Simulation summary

With PBE+D3, we obtain for hexagonal barium chloride (remark: without LO-TO splitting) a top optical phonon of 216 cm⁻¹.
Calculations on WMoS₂Te₂ [P6̄m2, hexagonal] with PBE+D3(BJ) (remark: without LO-TO splitting) yield a top optical phonon of 405 cm⁻¹.
Calculations on 15R-silicon carbide (+0.5% equibiaxial strain in (0001)) with DFT (r2SCAN) (remark: without LO-TO splitting) yield a top optical phonon of 940 cm⁻¹. When unstrained SiC (15R, R3m) is measured, the highest zone-centre phonon is 965 cm⁻¹ (Raman).
Calculations on TiTaCo₂Si₂ [P2₁/m, monoclinic] with PET-OMat-S (machine-learned potential) (remark: without LO-TO splitting) yield a top optical phonon of 433 cm⁻¹.
With DFT (PBEsol), we obtain for NaCsGeCl₆ [F4̄3m, cubic] (remark: without LO-TO splitting) a top optical phonon of 313 cm⁻¹.
Calculations on Hf₂Ta₃C₅ [C2/m, monoclinic] with PET-MAD-S 1.6 (machine-learned potential) (remark: without LO-TO splitting) yield a top optical phonon of 613 cm⁻¹.
With SevenNet-0 (machine-learned potential), we obtain for LaHfFe₄Si₄ [C2/m, monoclinic] (remark: without LO-TO splitting) a top optical phonon of 430 cm⁻¹.
With DFT (PBEsol), we obtain for orthorhombic BaBr2 [Pnma] (at 2 GPa) (remark: without LO-TO splitting) a top optical phonon of 150 cm⁻¹.
Calculations on CaMgCl₄ [P4/mmm, tetragonal] with PET-MAD-S 1.6 (machine-learned potential) (remark: without LO-TO splitting) yield a top optical phonon of 254 cm⁻¹.
With DFT (PBE), we obtain for Zr₂CN [P4/mmm, tetragonal] (ε_[001] = +1.5%, uniaxial) (remark: without LO-TO splitting) a top optical phonon of 507 cm⁻¹.
Calculations on Ga₃AlN₄ [Amm2, orthorhombic] (ε_[010] = -1%, uniaxial) with DFT (PBEsol) (remark: without LO-TO splitting) yield a top optical phonon of 702 cm⁻¹.
Calculations on YInB₂N₄ [Cm, monoclinic] with MACE-MPA-0 (machine-learned potential) (remark: without LO-TO splitting) yield a top optical phonon of 1222 cm⁻¹.
With MACE-MPA-0 (machine-learned potential), we obtain for wurtzite AlN [P63mc] (on the lattice of WN) (remark: without LO-TO splitting) a top optical phonon of 960 cm⁻¹. In the lab, AlN (F-43m) shows a highest zone-centre phonon of 646 cm⁻¹ (film, infrared spectroscopic ellipsometry).
With GFN1-xTB (tight binding), we obtain for SiSn [R-3m] (-1% biaxial strain in the (11-20) plane) (remark: without LO-TO splitting) a top optical phonon of 494 cm⁻¹.
With DFT (PBEsol), we obtain for TiWAl₂ [Pmmm, orthorhombic] (remark: without LO-TO splitting) a top optical phonon of 362 cm⁻¹.
With DFT (PBEsol), we obtain for AgMoO3 [Pm-3m] (remark: without LO-TO splitting) a top optical phonon of 616 cm⁻¹.
Calculations on rutile magnesium fluoride with r2SCAN+D3(BJ) (remark: without LO-TO splitting) yield a top optical phonon of 525 cm⁻¹. When MgF2 (P42/mnm) is measured, the highest zone-centre phonon is 515 cm⁻¹ (polarized Raman scattering at room temperature).
Calculations on wurtzite gallium arsenide (-1% equibiaxial strain in (101̄0)) with DFT (PBEsol) (remark: without LO-TO splitting) yield a top optical phonon of 268 cm⁻¹. When GaAs (P63mc) is measured, the highest zone-centre phonon is 267 cm⁻¹ (nanostructure, Raman scattering at room temperature).
Calculations on h-magnesium oxide (under biaxial strain of -2.4% in the (112̄0) plane, other dimensions fixed) with DFT (PBE) (remark: without LO-TO splitting) yield a top optical phonon of 582 cm⁻¹. In the lab, unstrained MgO (rocksalt, Fm-3m) shows a highest zone-centre phonon of 396.5 cm⁻¹ (single crystal, 295 K, infrared reflectance).
With DFT (PBE), we obtain for a freestanding sheet of CdF₂ (cadmium fluoride) (uniaxial strain ε_xx = +1.6%, x ∥ shortest lattice vector) (remark: without LO-TO splitting) a top optical phonon of 304 cm⁻¹.
Calculations on CdTe (cadmium telluride) (under biaxial strain of +2% in the (111) plane, other dimensions fixed) with DFT (PBE) (remark: without LO-TO splitting) yield a top optical phonon of 124 cm⁻¹. Experimentally, unstrained CdTe (F-43m) has a highest zone-centre phonon of 141 cm⁻¹ (Raman scattering).
With DFT (PBE), we obtain for HfSnO4 [Cmmm] (+2% biaxial strain in the (001) plane) (remark: without LO-TO splitting) a top optical phonon of 704 cm⁻¹.
Calculations on BTaC₂ [P3m1, trigonal] with PET-OMat-S (machine-learned potential) (remark: without LO-TO splitting) yield a top optical phonon of 728 cm⁻¹.
Calculations on Cs₂FI [R3̄m, rhombohedral] (external pressure of 3 GPa) with DFT (PBE) (remark: without LO-TO splitting) yield a top optical phonon of 161 cm⁻¹.